SCAN run on AlSmO3 perovskite (remark: 4f levels left out) finished: computed band gap = 5.20 eV
r2SCAN0 run on K4GeP4S12 (C2/c, monoclinic) finished: volume = 26.8 Å³/atom [measured: volume = 25.91 Å³/atom (293 K, diffraction)]
PBE0 run on CdTm2S4 (Fd-3m, cubic) finished: lattice constant a = 11.123 Å [measured: a = 11.085 Å (experimental value from ICSD)]
revPBE+D3 run on K2SO4 (Pnma) finished: isotropic shear modulus = 16.5 GPa, isotropic Young's modulus = 41.8 GPa, isotropic Poisson's ratio = 0.264, elastic constant C11 = 54.5 GPa, elastic constant C12 = 19.0 GPa, elastic constant C13 = 17.7 GPa [measured: shear modulus = 17.4 GPa, Young's modulus = 44.1 GPa, Poisson's ratio = 0.27]
PBEsol run on GdVO4 (I41/amd) (remark: in its own antiferromagnetic order) finished: magnetic moment = 0.00 μB/atom
optB86b-vdW run on NiPS3 (C2/m, monoclinic) (remark: in its own antiferromagnetic order) finished: magnetic moment = 0.00 μB/atom
HSEsol run on wurtzite GaN (P6_3mc, hexagonal) finished: computed band gap = 3.32 eV [measured: band gap = 3.4 eV (bulk)]
BEEF-vdW run on ε-TeI4 finished: formation energy = -0.13 eV/atom [measured: TeI4 (phase not stated): formation enthalpy = -35.9 kJ/mol (298.15 K, heat of solution)]
vdW-DF-cx run on schreibersite (Fe3P) finished: lattice constant a = 8.935 Å, lattice constant c = 4.330 Å [measured: a = 9.108 Å (tetragonal)]
r2SCANh run on LuNaS2 (R-3m, rhombohedral) finished: volume = 21.6 Å³/atom [measured: volume = 21.69 Å³/atom (300 K, diffraction)]
RPBE run on Fe2As (P4/nmm, tetragonal) finished: spin moment of Fe = 2.60 μB [measured: ordered moment = 1.28 μB (for Fe, neutron diffraction)]
GLLB-SC run on demicheleite-(Cl) (BiSCl), using the r2SCAN-rVV10 relaxed structure finished: computed least direct gap = 3.27 eV [measured: band gap = 1.9 eV (powder)]
optB86b-vdW run on PbTl4Te3 (I4/mcm, tetragonal) finished: lattice constant a = 8.876 Å, lattice constant c = 13.191 Å [measured: a = 8.841 Å (tetragonal)]
QSGW with the vertex run on melilite-type MgSr2Si2O7, geometry optimized with r2SCAN finished: computed band gap = 8.97 eV [measured: optical gap = 7.0 eV (roughly, between 10 K and room temperature, from the excitation spectra of Eu²⁺)]
r2SCAN+D3 run on C15 Cr2Zr (remark: in its own antiferromagnetic order) finished: magnetic moment = 0.00 μB/atom
r2SCAN+U run on FeGeO6H6 (P1, triclinic) finished: bulk modulus = 83 GPa [measured: FeGeO6H6 (tetragonal stottite, P42/n): bulk modulus = 78.4 GPa (single crystal, 300 K, high-pressure single-crystal X-ray diffraction)]
r2SCAN run on CuSm2BaO5 (Pnma, orthorhombic) finished: lattice constant a = 12.366 Å, lattice constant b = 5.757 Å, lattice constant c = 7.298 Å [measured: a = 12.405, b = 5.744, c = 7.283 Å (diffraction, on the paper's own axes)]
rVV10 run on Al2Gd (Fd-3m, cubic) finished: lattice constant a = 7.901 Å [measured: a = 7.9 Å (powder)]
r2SCAN run on rutile OsO2 finished: spin moment of Os = 0.45 μB
RPBE run on scheelite YLiF4 finished: highest phonon at Γ with LO-TO splitting = 526 cm⁻¹
DD-r2SCANH with r2SCAN's spin-orbit coupling run on Bi3CsSe5 (Pnma, orthorhombic), using the r2SCAN-rVV10 relaxed structure finished: computed band gap = 1.07 eV
HSEsol run on TaTl3S4 (I-43m, cubic) finished: formation energy = -0.71 eV/atom
B3LYP run on monoclinic GaTlSe2 (C2/c, monoclinic), using the r2SCAN-rVV10 relaxed structure (remark: it relaxed far from the starting structure) finished: computed band gap = 2.30 eV [measured: band gap = 1.95 eV (monoclinic, indirect)]
r2SCAN run on tetragonal scheelite VBiO4 (I4_1/a, tetragonal) finished: lattice constant a = 5.123 Å, lattice constant c = 11.625 Å [measured: a = 5.147, c = 11.722 Å (tetragonal scheelite type)]